| compound | space group | system | functional | remark | result | experimental value |
|---|---|---|---|---|---|---|
| monoclinic C$_{4}$H$_{9}$N$_{7}$ | P2$_{1}$/m, No. 11 | - | HSE06+D3(BJ) | - | calculated minimum direct band gap 6.627 eV | - |
| monoclinic Sn$_{2}$Ge$_{2}$SeTe$_{3}$ | Pm, No. 6 | - | r2SCAN0 | - | calculated minimum direct band gap 1.656 eV | - |
| RuBi4Br2 | I4/m | - | HSE06+D3(BJ) | doubtful: the cell's symmetry or starting geometry may have kept it from a lower structure | calculated minimum direct band gap 1.204 eV | - |
| trigonal C$_{6}$H$_{16}$ClN | P31c, No. 159 | at 2 GPa | r2SCAN+D3(BJ) | - | calculated minimum direct band gap 6.941 eV | - |
| trigonal H$_{8}$TiN$_{2}$F$_{6}$ | P$\bar{3}$m1, No. 164 | at 3 GPa | r2SCAN | - | calculated minimum direct band gap 5.623 eV | - |
| sanmartinite (zinc tungsten oxide) | - | at 10 GPa | PBEsol | - | calculated minimum direct band gap 2.820 eV | - |
| rhombohedral La$_{2}$Te$_{2}$S | R$\bar{3}$m, No. 166 | +3% biaxial strain in the (0001) plane | PBE0-1/3 | - | calculated minimum direct band gap 3.157 eV | - |
| rhombohedral Cd$_{2}$BiSbO$_{6}$ | R$\bar{3}$, No. 148 | - | HLE17 | - | calculated minimum direct band gap 3.088 eV | - |
| Cs2NaYbI6 | Fm-3m | - | HSE06 | 4f levels left out | calculated minimum direct band gap 4.437 eV; m$_{h}$* (harmonic average over directions) 1.014 m0 | - |
| AgAuCdSiS4 | I-4 | - | AM05 | - | calculated minimum direct band gap 0.670 eV | - |
| Li2O | Pnma | at 16 GPa | PBEsol | - | calculated minimum direct band gap 7.171 eV | - |
| monoclinic BaSbO$_{3}$ | C2/m, No. 12 | - | HSE06 | - | calculated minimum direct band gap 2.719 eV | BaSbO3 (breathing-distorted cubic perovskite, Fm-3m): smallest direct gap 2.54 eV (powder, 300 K, diffuse reflectance spectroscopy) |